Computed values

Bi substituting for Mn in H2MnSeO5 (C2/c) (1 in 4) was studied in PBEsol (remark: not the ground state; doubtful: the cell isn't fully relaxed), where its total magnetic moment per cell equals 14 μB and its maximum spin magnetic moment on a single atom equals 4.062 μB. A (010) slab of orthorhombic MgTe (Pmmn, no. 59) (slab thickness = 14.0 Å) was studied in r²SCAN, where its VBM depth below vacuum equals 6.00 eV. A neutral vacant S site (next to 2 Cd and 4 Mg) in orthorhombic ordered Mg0.5Cd0.5S0.75Se0.25 (Cmmm, no. 65) (32-atom supercell, referenced to the pure elements) was studied in PBEsol, where its formation energy E_f equals 3.31 eV. A (010) slab of orthorhombic IrSbS (Pca2_1, no. 29) (slab thickness = 12.0 Å) was studied in r²SCAN, where its VBM depth below vacuum equals 4.96 eV. A (001) slab of tetragonal AuCo8 (I4/mmm, no. 139) (slab thickness = 5.3 Å) was studied in r²SCAN, where its DOS within ~0.2 eV of EF equals 0.764 states/eV per atom, its spin polarisation in the vicinity of the Fermi level equals -60.07 % and its maximum spin magnetic moment on a single atom equals 2.054 μB. The (11-20) surface of Ba2Rh2Zn (R-3m) (6.7 Å film) was studied in GAM, where its calculated band-gap energy equals 0.00 eV. Within r²SCAN, a neutral vacant Pb site in LiNbO3-type PbZnO3 (R3c, no. 161) (40-atom supercell, referenced to the pure elements) is found to have a formation energy E_f of 8.41 eV. Within HISS, a Mo atom occupying a Cr lattice site in C40 CrSi2 (1 out of 9) is found to have a calculated width of the largest electronic gap close to EF of 1.708 eV and a calculated energy separation between the highest filled and lowest empty states of 1.708 eV. In the lab, undoped CrSi2 (P6222) shows a band gap of 0.35 eV. Within PBEsol, a (001) film of YScSb2 (about 8 Å thick ({110} on the underlying cubic axes), with Bi for the outermost Sb) is found to have a DOS within ~0.2 eV of EF of 0.412 states/eV per atom. Within LDA, the (110) surface of Ag2GeSbS4 (Pmn21) (10.3 Å film) is found to have an electron affinity χ of 3.89 eV. Within LDA+U, orthorhombic NbVO4 (Pmma, no. 51) is found to have a DOS within ~0.4 eV of EF of 0.343 states/eV per atom, a spin polarisation in the vicinity of the Fermi level of 44.77 % and a maximum spin magnetic moment on a single atom of 1.561 μB. tetragonal CuPt5 (P4/mmm, no. 123) was studied in PBEsol, where its formation enthalpy equals -0.04 eV per atom.